Crystal, Space group, System, Theory, Remark, Result, measured
hexagonal-diamond Ge, P63/mmc, +0.8% biaxial strain in the (0001) plane, MS-PBEl, -, mean atomic volume 23.5 A^3/atom, unstrained Ge (Fd-3m): volume = 22.63 Å³/atom (diffraction)
rhombohedral magnesium hexafluorotitanate, #148, -, PBEsol, -, a-axis length 5.442 Å; cell length c 13.35 Å; ρ 2.709 g/cm^3; average nearest-neighbor distance 1.881 Å, -
cubic Mo6PtGa, #200, -, PET-OMat-S (machine-learned potential), -, mean atomic volume 15.5 A^3/atom, -
orthorhombic Al3NPAs, #44, -, PET-OMat-S (machine-learned potential), -, elastic-constant Debye temperature T_D 526.6 K, -
trigonal AuGeAs, #156, -, optB86b-vdW, -, mean atomic volume 19.5 A^3/atom, -
ZnO, F-43m, +1.2% uniaxial strain along [001], r2SCAN, -, mean atomic volume 11.8 A^3/atom, "unstrained ZnO (P63mc): volume = 11.90 Å³/atom (293 K, diffraction)"
orthorhombic strontium hafnate, #74, -, PBEsol, -, lowest q = 0 optical phonon frequency ν_opt (minus sign if imaginary) 74.00 cm⁻¹, -
monoclinic Rb2AuCuSe2, #12, on the lattice of Rb2AuCuTe2, r2SCAN, -, lowest q = 0 optical phonon frequency ν_opt (minus sign if imaginary) 26.06 cm⁻¹, -
MoPd3, I4/mmm, -, LDA+SOC, -, density of states within about 0.2 eV of the Fermi energy 0.759 states/eV per atom, -
tetragonal AuCu2SbS4, #121, "+2% uniaxial strain along [001], other dimensions held", PBEsol, -, density of states within about 0.2 eV of the Fermi energy 0.297 states/eV per atom; ΔE vs. the undeformed cell 2.474 meV atom⁻¹; uniaxial stress (tension positive) 1.844 GPa, -
MgFePt2, P4/mmm, -, r2SCAN+rVV10, -, net spin moment 0.93 μ_B/atom, -
zeta′-Au5Sn, -, -, r2SCAN, -, calculated band gap 0.00 eV, "band gap = 0 eV (a metal, no gap)"
CaSiN2, I-42d, -, HSE06+BSE, -, binding energy of the lowest Q = 0 exciton 0.649 eV; energy of the lowest optically active exciton 4.892 eV; RI at 589 nm (incl. excitons) 2.222, -
Ba2HgCu, R3m, -, r2SCAN, doubtful, cell length c 25.46 Å, -
tetragonal Mg2HfZr7Zn2, #107, -, PET-OMat-S (machine-learned potential), -, bulk elastic modulus 70 GPa, -
rhombohedral cadmium oxide, #160, +1% uniaxial strain along [0001], r2SCAN, -, lowest q = 0 optical phonon frequency ν_opt (minus sign if imaginary) 44.25 cm⁻¹, -